## InTl4Br5 [I4/m], (1 0 0) surface, 10.3 Å thin film
r²SCAN results
electron affinity: 2.74 eV

## ZrCuF6 [C2/m], (0 0 1) surface, 12.4 Å thin film
r2SCAN+rVV10 results
electron affinity: 7.18 eV

## ScKO2 [P63/mmc], (11-20) surface, 4.8 Å thin film
SG4 results
electron affinity: 1.03 eV

## InAl3PAs3 [P3m1], (11-20) surface, 4.0 Å film
r2SCAN+D3(BJ) results
electron affinity: 3.62 eV

## AgLaSrSTe2 [Cmcm], (0 1 0) surface, 7.2 Å thin film
HSE results
electron affinity: 2.69 eV

## AlAgS2 [Pna21], (1 0 0) surface, 13.2 Å thin film
optB88-vdW results
electron affinity: 4.22 eV

## AgCuF6 [R-3], (11-20) surface, 7.9 Å film
r²SCAN results
electron affinity: 8.83 eV

## BiSb2GaSe6 [Cm], sheet, 1 layer
rVV10 results
remark: doubtful
electron affinity: 5.10 eV

## RhTiAs, (110) slab, roughly 8 angstroms thick, using the ordered phase's crystallographic axes, outermost arsenic atoms replaced by phosphorus
HSE03 results
electron affinity: 3.70 eV

## CdCaBaAs2 [Cmc21], (1 0 0) surface, 4.4 Å thin film
GGA-PBEsol results
electron affinity: 1.88 eV

## FrAuI2Cl [I4/mmm], (100) surface, 8.1 Å film
GGA-PBEsol results
electron affinity: 4.65 eV

## ZnMg2S2Se [Cmc21], (1 0 0) surface, 6.0 Å thin film
TM results
electron affinity: 2.81 eV

## Zn2CdTe3 [Imm2], (0 1 0) surface, 6.6 Å thin film
r2SCAN+D4 results
electron affinity: 3.67 eV

## AlGaP2 [P2/m], (0 0 1) surface, 6.5 Å thin film
PBEsol+D3(BJ)+SOC results
electron affinity: 3.36 eV

## BiSeI [Pnma], (010) surface, 8.5 Å film
HSE06@PBE results
electron affinity: 3.74 eV
experiment: BiSeI (Pnma): electron affinity 4.1 eV (film, UPS ionisation energy minus the measured optical gap)

## Ba2GeO2S2 [P21/m], (0 1 0) surface, 6.1 Å thin film
N12 results
electron affinity: 1.85 eV

## B-Ta2O5 [C2/c], (001) surface, 5.4 Å film
r²SCAN results
electron affinity: 4.66 eV
experiment: Ta2O5 (phase not stated): electron affinity 3.2 eV

## In2SnTeO8 [Cmmm], (010) surface, 10.5 Å film
HISS+SOC results
electron affinity: 5.61 eV

## AlGa2In2Sb5 [I-4m2], (1 0 0) surface, 6.7 Å thin film
r²SCAN results
electron affinity: 4.57 eV

## AlGaB2P4 [Cm], (0 1 0) surface, 7.0 Å thin film
BEEF-vdW results
electron affinity: 4.90 eV

## GeGaSbSe, 2D slab
HSE results
remark: doubtful
electron affinity: 3.92 eV

## Y5AsSb4 [I4/mmm], (1 0 0) surface, 4.3 Å thin film
HSE results
electron affinity: 3.46 eV

## ZnCd3S3Se [Cm], (0 1 0) surface, 10.2 Å thin film
HISS results
electron affinity: 3.75 eV

## Na2RbSbO4 [I-42m], (1 0 0) surface, 11.9 Å thin film
r2SCAN+D3(BJ)-ATM results
electron affinity: 3.58 eV

## Mn2Rb3Br7 [I4/mmm], (1 0 0) surface, 7.9 Å thin film
HSE results
remark: not the ground state
electron affinity: 2.38 eV

## RhCsSe2 [P-3m1], (11-20) surface, 9.7 Å thin film
r2SCAN+D3(BJ)-ATM results
electron affinity: 2.64 eV

## ZrHf4S5Se5 [Cm], 2D slab, 2 monolayers
HSE06+D3 results
remark: doubtful
electron affinity: 4.85 eV

## Pb2CdS3 [Immm], (001) surface, 18.2 Å film
LAK results
electron affinity: 3.43 eV

## Bi2AsS2 [C2/m], (0 1 0) surface, 6.1 Å thin film
DFT-LDA results
electron affinity: 4.57 eV

## Zn3Hg2S5 [Imm2], (1 0 0) surface, 7.8 Å thin film
BEEF-vdW results
electron affinity: 4.58 eV

## Ni2PtF8 [C2/m], (110) surface, 10.8 Å film
r²SCAN results
remark: not the ground state
electron affinity: 5.02 eV

## Al4GaP4As [Imm2], (1 0 0) surface, 3.9 Å thin film
N12-SX results
electron affinity: 3.35 eV